When Bi2Ti4O11 (space group C2/m) (+1% biaxial strain in the (001) plane) is calculated with DD-r²SCANH, the computed smallest direct gap is 4.304 eV.

We ran HISS+SOC on rhombohedral MgCd4S2Se3 (space group R3m, #160) and found that its computed smallest direct gap is 2.057 eV.

When 15R-zinc monosulfide (space group R3m, #160) (+1.2% strain applied along the [11-20] axis) is calculated with GW (G₀W₀@r²SCAN), the computed smallest direct gap is 3.542 eV. Experiment gives unstrained ZnS (sphalerite, F-43m) a band gap of 3.54 eV (298 K).

We ran HISS on orthorhombic Lu4Se3S3 (space group Pmc2_1, #26) and found that its computed smallest direct gap is 1.940 eV.

We ran evGW@r²SCAN on C40 CrSi2 (space group P6222) and found that its computed smallest direct gap is 0.839 eV. As measured, it has a smallest direct gap of 0.67 eV (optical absorption).

When BiAgSeS (space group P3m1) is calculated with DFT (PBEsol), the computed smallest direct gap is 0.410 eV.

When Al5NP3As (space group R3m) is calculated with DFT-LDA (remark: doubtful: the gap is so narrow that the bands may be crossed or inverted), the computed smallest direct gap is 0.032 eV.

When MoWSe2Te2 (space group P3m1) is calculated with r²SCAN+rVV10, the computed smallest direct gap is 1.193 eV.

We ran PBE0 on rhombohedral ScZnAlO4 (space group R3m, #160) (-1.2% strain applied along the [0001] axis) and found that its computed smallest direct gap is 5.856 eV.

We ran r2SCAN meta-GGA on orthorhombic cobalt phosphosulphide (space group Pmn2_1, #31) and found that its computed smallest direct gap is 1.099 eV.

When HgMoO4 (space group C2/c) (+2.4% biaxial strain in the (100) plane, other dimensions held) is calculated with HSE06 hybrid DFT, the computed smallest direct gap is 3.872 eV.

When cubic lead(II) metasilicate (space group Pm-3m, #221) ((001)-plane biaxial strain: -3%) is calculated with DFT (PBEsol), the computed smallest direct gap is 2.620 eV.

We ran HISS on Ba3NP (space group P63/mmc) and found that its computed smallest direct gap is 1.824 eV and its hole mass (harmonic mean over directions) is 0.332 m_e.

We ran HSE12+SOC on 9R-barium metasilicate ((11-20)-plane biaxial strain: -1.2%) and found that its computed smallest direct gap is 6.318 eV.

When tetragonal CsKH2I4 (space group I422, #97) (lattice parameters set to CsRbH2I4 values) is calculated with r2SCAN meta-GGA, the computed smallest direct gap is 4.351 eV.

We ran ωB97X on cubic Rb2AgIrF6 (space group Fm-3m, #225) and found that its computed smallest direct gap is 9.178 eV.

We ran HSE06 hybrid DFT on tetragonal In2GaAlAs4 (space group P-4m2, #115) and found that its computed smallest direct gap is 1.121 eV.

We ran evGW@r²SCAN on trigonal Sr3Ga3Ge2SbO14 (space group P321, #150) ((0001)-plane biaxial strain: +1.5%) and found that its computed smallest direct gap is 6.213 eV.

We ran r2SCAN meta-GGA on Li2CaBr4 (space group C2/m) and found that its computed smallest direct gap is 5.408 eV.

When orthorhombic Cu2GeSSe2 (space group Cmc2_1, #36) ((010)-plane biaxial strain: +1.2%) is calculated with HSE06 hybrid DFT, the computed smallest direct gap is 1.012 eV, the energy relative to the unstrained cell is 2.294 meV/atom and the mean in-plane stress, positive in tension is 1.460 GPa.

We ran DD-r²SCANH on CdZnTe2 (space group P3m1) and found that its computed smallest direct gap is 1.789 eV.

When hexagonal zinc telluride (space group P6_3mc, #186) (+3.38% shear deformation between [1-100] and [11-20]) is calculated with HSE06 hybrid DFT, the computed smallest direct gap is 2.102 eV, the energy relative to the unstrained cell is 2.773 meV/atom and the shear stress is 0.802 GPa. As measured, ZnTe (P63mc) has a band gap of 2.3 eV (nanostructure, micro-photoluminescence of single nanowires at room temperature).

When RbTlPdF3Br (space group Pm) (+1% biaxial strain in the (001) plane) is calculated with DD-r²SCANH, the computed smallest direct gap is 4.553 eV.

When trigonal Al2B6N5P3 (space group P3m1, #156) ((0001)-plane biaxial strain: -1.5%) is calculated with HSE06 hybrid DFT, the computed smallest direct gap is 1.860 eV.